DFT results

| crystal | symmetry | case | theory | remark | result | observed |
|---|---|---|---|---|---|---|
| BaAlSiH | P3m1, No. 156 | - | r2SCAN with independent particles and r2SCAN's gap, where absorption reaches 1 per μm | by direct transitions alone, 0.43 eV above the indirect gap | photon energy at which absorption reaches 1 per μm 1.40 eV | - |
| Nb₂O₅ (niobium oxide) | C2, No. 5 | - | r2SCAN | - | density 4.36 g/cm³; energy above competing phases -75 meV/atom; cohesive energy 6.76 eV/atom | Nb2O5 (phase not stated): density 4.47 g/cm³ (given as specific gravity), cohesive energy 6.79 eV per atom |
| La₂SnBr₂ (lanthanum tin bromide) | R3̄m, No. 166 | - | GW (G₀W₀@r2SCAN) | - | calculated band gap 0.41 eV | - |
| Li-Ta-Ru compound LiTaRu₂ | Fm3̄m, No. 225 | - | PBEsol | - | logarithmic mean energy of the phonons that couple 15.0 meV; London penetration depth without defects 47 nm; coherence length without defects 275 nm; spread of the superconducting gap over the Fermi surface 57 %; product of λ and the phonons' mean square energy 171 meV² | - |
| NaGaO₂ (sodium gallium oxide) | I4̄2d, No. 122 | - | r2SCAN | without LO-TO splitting | highest zone-center phonon frequency 738 cm⁻¹ | - |
| Ca₂ZnP₂ (calcium zinc phosphide) | Cmc2₁, No. 36 | - | r2SCAN | without LO-TO splitting | highest zone-center phonon frequency 302 cm⁻¹ | - |
| Cs-In compound CsIn₃ | I4̄m2, No. 119 | - | r2SCAN with independent particles and r2SCAN's gap | - | electronic permittivity by independent particles 36.99; spread of the onset of absorption between polarisations 0.15 eV | - |
| CuPt-ordered Ga2AsP | R3m | start: r²SCAN | GW (G₀W₀@r2SCAN) | - | calculated band gap 2.04 eV | Ga2AsP (alloy, F-43m): band gap 2.0 eV (300 K) |
| KTbCr₂O₈ (potassium terbium chromium oxide) | P2₁2₁2₁, No. 19 | - | r2SCAN | - | hydrostatic piezoelectric coefficient 0.0 pC/N; largest piezoelectric shear coefficient 15.0 pC/N | - |
| Na₂Si₂O₅ | Pbcn, No. 60 | - | r2SCAN+rVV10 | - | formation energy -2.75 eV per atom | formation enthalpy -589.22 kcal/mol (α, 298 K, form stable above 951 K) |
| Hg2TaOF5 | P1 | - | r2SCAN+D4 | - | volume 17.0 Å³ per atom | - |
| TeO₂ | P2₁2₁2₁, No. 19 | - | G₀W₀@r2SCAN (with r2SCAN's spin-orbit coupling added) | - | calculated least direct gap by G0W0 with spin-orbit coupling 4.56 eV; calculated excess of the least direct gap over the band gap by G0W0 with spin-orbit coupling 0.10 eV | - |